Q: What does GGA-PBEsol give for hafnium zirconate (Pban) (remark: without LO-TO splitting)?
A: The highest phonon wavenumber at q = 0 (without LO–TO splitting) is 711 1/cm.

Q: What does GGA-PBEsol give for MgZnO2 (R-3m) (-1.5% biaxial strain in the (0001) plane) (remark: without LO-TO splitting)?
A: The highest phonon wavenumber at q = 0 (without LO–TO splitting) is 549 1/cm.

Task: estimate the HSE06@PBE result for lithium metagallate (Pna2_1).
Answer: calculated Eg (direct) 5.276 eV
Measurements on it find a band gap of 5.6 eV (powder, optical band gap).

Q: What does r²SCAN give for calcite-type GaBO3 (R-3c) (-1.2% biaxial strain in the (0001) plane)?
A: The lattice constant a is 4.527 Å, the unit cell dimension c is 14.35 Å, the theoretical density is 5.028 g/cm³, the average nearest-neighbor distance is 1.495 Å, the minimum first-shell distance around Ga is 1.983 Å and the first-shell Ga bond distance (max.) is 1.983 Å.
Measurements on unstrained GaBO3 (R-3c) find a = 4.571, c = 14.192 Å (single crystal, 293 K, single-crystal X-ray diffraction).